Simulation summary

ScVO4B in No. 62 | r2SCAN | computed minimum direct band gap: 0.70 eV
nickel chromium fluoride NiCrF6 in No. 87 | HSE06 | computed minimum direct band gap: 3.07 eV | D_calc: 3.49 g/cm3
Lu3Cr2F15 in R-3m | r²SCAN+U | computed minimum direct band gap: 4.25 eV
K4TeO5 in No. 79 | HSE06 | computed minimum direct band gap: 3.64 eV
samarium silver sulfide SmAgS2 in No. 166 | HSE06 (remark: 4f levels left out) | computed minimum direct band gap: 2.94 eV
BaSO4 in No. 15 | HSE06 | computed minimum direct band gap: 7.75 eV | D_calc: 4.46 g/cm3 | E_hull (compound itself excluded from the hull): 40 meV atom⁻¹; vs measured: BaSO4 (orthorhombic, Pnma): density = 4.5 g/cm³ (298 K)
eskolaite (Cr2O3) | r²SCAN+U+rVV10 | computed minimum direct band gap: 3.11 eV; vs measured: Cr2O3 (corundum, R-3c): smallest direct gap = 3.2 eV (film, 300 K, UV-Vis-IR absorption)
Sr3SbCl3 in No. 221 | HSEsol | computed minimum direct band gap: 2.30 eV | computed Eg (with SOC): 2.13 eV | D_calc: 3.38 g/cm3 | E_hull (compound itself excluded from the hull): 95 meV atom⁻¹
N2O4 in P-1 | r²SCAN+rVV10 | computed minimum direct band gap: 2.76 eV
potassium thallium molybdenum fluoride KTl2MoF6 in No. 225 | r²SCAN+U | computed minimum direct band gap: 2.39 eV
manganese chromium tantalum oxide Mn2CrTaO6 in No. 146 | r2SCAN | computed minimum direct band gap: 2.16 eV
Er2O2(CN2) in P-3m1 | HSE06 (remark: 4f levels left out) | computed minimum direct band gap: 5.31 eV
TiLa2N3H in No. 71 | r2SCAN | computed minimum direct band gap: 0.29 eV
MgLi2GeSe4 in No. 121 | HSEsol | computed minimum direct band gap: 2.75 eV | D_calc: 3.78 g/cm3 | E_hull (compound itself excluded from the hull): 13 meV atom⁻¹; vs measured: MgLi2GeSe4 (orthorhombic): density = 3.686 g/cm³ (single crystal, 153 K, calculated from X-ray cell)
potassium cadmium oxide K2CdO2 in No. 72 | HSE06 | computed minimum direct band gap: 2.66 eV
PbSO4 in I41/a | HSE06 | computed minimum direct band gap: 5.52 eV
TlHgF3 in Pm-3m | HSE06 | computed minimum direct band gap: 5.17 eV
AlPO4 in No. 197 | r2SCAN | computed minimum direct band gap: 6.59 eV
manganese fluoride MnF3 in No. 15 | HSE06 | computed minimum direct band gap: 3.65 eV | D_calc: 3.42 g/cm3; vs measured: density = 3.701 g/cm³ (monoclinic, VF3 type, powder, 291 K, X-ray diffraction)
ordered Hg2Br0.5Cl0.5 in No. 160 | HSE06 | computed minimum direct band gap: 1.79 eV
Li13Sb3Te2 in C2/m | HSE06 | computed minimum direct band gap: 1.97 eV
MgSi(OH)6 in P1 | r2SCAN | computed minimum direct band gap: 6.22 eV
BeMgSi2N4 in No. 4 | r2SCAN | computed minimum direct band gap: 5.85 eV
Cs2SbBrCl5 in P4/mmm | HSEsol | computed minimum direct band gap: 1.10 eV | computed Eg (with SOC): 0.83 eV | D_calc: 3.66 g/cm3 | E_hull (compound itself excluded from the hull): -6 meV atom⁻¹